First-principles data

| crystal | symmetry | case | method | remark | result | experiment |
|---|---|---|---|---|---|---|
| ordered Zr0.5Ti0.5Cl4 | P2, monoclinic | - | HSE | - | theoretical bandgap 3.7 eV | - |
| ordered Ge0.5Si2.5N4 | Pm, monoclinic | neutral interstitial Si (Si_i), relative to the pure elements, supercell of 28 atoms | GGA-PBE | - | defect formation enthalpy ΔHf 5.3 eV | - |
| WPI | P6_3mc, hexagonal | atomically thin sheet, 1-layer | r²SCAN+rVV10 | - | near-Fermi-level density of states (DOS, window half-width ≈ 0.2 eV) 0.511 states/eV per atom | - |
| ordered CuIn0.5Ga0.5Se2 | I-42m, tetragonal | - | PET-MAD-S 1.6 (machine-learned potential) | - | Debye characteristic temperature from elastic data 243.6 K | - |
| lithium copper zirconium sulfide LiCuZr4S8 | I-4m2, tetragonal | neutral S vacancy (VS) (next to 1 Cu and 3 Zr), relative to the pure elements, supercell of 28 atoms | r²SCAN | doubtful: it includes the strain energy of another functional's geometry | defect formation enthalpy ΔHf 4.6 eV | - |
| Si5C3Ge2 | Cm | P substituting for Si (site 5 of 5), 1 in 15 | GGA-PBEsol | - | substitution energy 0.4 eV | - |
| MgSO4 | Pnma, orthorhombic | N atom occupying an O lattice site (NO) (site 2 of 3), N doping level: 6.25% | mBJ | - | theoretical electronic gap between occupied and empty levels 4.700 eV | - |
| β-PtI2 (001) surface | P2_1/c, monoclinic | 13.4 Å thick film | DFT-LDA | - | ionization energy 6.0 eV | - |
| ordered SnS1.5Te0.5 | P3m1, trigonal | I atom occupying a Te lattice site (ITe), 1 of 4 replaced | AM05 | doubtful: it includes the strain energy of another functional's geometry | substitution energy -0.7 eV | - |
| Sc2InN3 | P-3m1 | - | HSE | - | theoretical direct band gap 3.352 eV | - |
| ordered Sn0.4Ge0.6 | Cm, monoclinic | - | GGA-PBEsol | - | cell parameter a 14.12 Å; lattice parameter b 4.262 Å; c lattice constant 10.43 Å | - |
| C49 HfSi2 | - | neutral Si vacancy (VSi) (next to 6 Hf and 2 Si), 30-atom supercell, Si-rich conditions | r²SCAN | - | defect formation enthalpy ΔHf 0.6 eV | - |
| ordered Ga0.5Al0.5P | P-4m2, tetragonal | neutral P on the Al site (PAl), relative to the pure elements, supercell of 32 atoms | MACE-MPA-0 (machine-learned potential) | - | defect formation enthalpy ΔHf 2.7 eV | - |
| tantalum molybdenum sulfide TaMoS4 | P-6m2, hexagonal | Nb atom occupying a Mo lattice site (NbMo), 1 of 4 replaced | PBE+D3(BJ) | - | cell parameter a 3.251 Å; c lattice constant 11.96 Å; ⟨d⟩ from the doped site to its 6 NNs 2.450 Å; volume change per atom 1.161 % | - |
| yttrium scandium aluminum nitride Y3Sc2AlN6 | P3m1, trigonal | neutral N vacancy (VN) (site 5 of 6), relative to the pure elements, supercell of 36 atoms | r²SCAN | - | defect formation enthalpy ΔHf 3.9 eV | - |
| cadmium mercury zinc selenide Cd3HgZn2Se6 | P3m1, trigonal | neutral Zn vacancy (VZn) (site 1 of 2), relative to the pure elements, supercell of 36 atoms | PET-OMat-S (machine-learned potential) | - | defect formation enthalpy ΔHf 2.8 eV | - |
| trigonal Te (0001) surface | - | 6.0 Å thick film | HSE | - | ionization energy 5.7 eV | Te (P3121): ionisation energy 4.9 eV (sum of gap and electron affinity) |
| lead tin sulfide PbSnS2 | Amm2, orthorhombic | (010) surface, 8.1 Å thick film | HSE06@PBE | doubtful | theoretical direct band gap 1.838 eV | - |
| cadmium tin arsenide CdSnAs2 | R-3m, rhombohedral | neutral interstitial Cd (Cd_i), supercell of 28 atoms | TPSS | - | near-Fermi-level density of states (DOS, window half-width ≈ 0.4 eV) 0.436 states/eV per atom | - |
| cesium vanadium chromium fluoride Cs3V2CrF12 | Amm2, orthorhombic | - | r²SCAN | doubtful: it includes the strain energy of another functional's geometry | E_form -3.2 eV per atom | - |
| CrMnAs2 | Pmc21 | (010) surface, 18.2 Å film | GGA-PBEsol | - | electron work function 3.9 eV | - |
| Heusler SnCo2Ti | Fm-3m, cubic | - | GGA-PBEsol | - | V/N 14 A^3/atom | volume 13.91 Å³/atom (diffraction) |
| ordered Na0.5Li0.5TaO3 | R3, rhombohedral | - | GGA-PBE | - | V/N 12 A^3/atom | - |
| gamma-CuI (110) surface | - | 14.8 Å thick film | GGA-PBEsol | - | electron affinity (EA) 3.1 eV | CuI (F-43m): electron affinity 3 eV |
| α-NiS | P63/mmc | (10-10) surface, 14.9 Å film | WC | - | near-Fermi-level density of states (DOS, window half-width ≈ 0.2 eV) 0.737 states/eV per atom | - |
| HfZr2CN2 | P-3m1 | - | GGA-PBEsol | - | near-Fermi-level density of states (DOS, window half-width ≈ 0.2 eV) 0.283 states/eV per atom | - |
| scandium tantalum sulfide ScTaS6 | Pm, monoclinic | - | DFT-LDA | without LO-TO splitting | highest Γ-point phonon frequency 508 cm⁻¹ | - |
| ordered Zr0.5Ti0.5Si0.5Ge0.5 | P2_1/m, monoclinic | - | GGA-PBEsol | - | near-Fermi-level density of states (DOS, window half-width ≈ 0.2 eV) 0.362 states/eV per atom | - |
| InCuSSe | Cc, monoclinic | - | MACE-MPA-0+D3(BJ) (machine-learned potential) | - | bulk modulus B0 66 GPa | - |
| Ti3Al8 intermetallic | C2/m, monoclinic | - | GGA-PBE | - | mean interatomic distance between titanium and its 12 nearest neighbouring atoms 2.841 Å | - |
| B2 MnNi | - | - | GGA-PBEsol | - | cell parameter a 2.874 Å; mass density 7.950 g/cc; average distance from each atom to its closest neighbor 2.489 Å; minimum interatomic distance 2.489 Å | a = 2.97 Å (β, cubic, powder, precipitate isolated from aged Fe-Ni-Mn martensite, X-ray diffraction) |
| LiB2C4 (010) surface | Amm2, orthorhombic | 11.8 Å thick film | GGA-PBEsol | - | near-Fermi-level density of states (DOS, window half-width ≈ 0.2 eV) 0.428 states/eV per atom | - |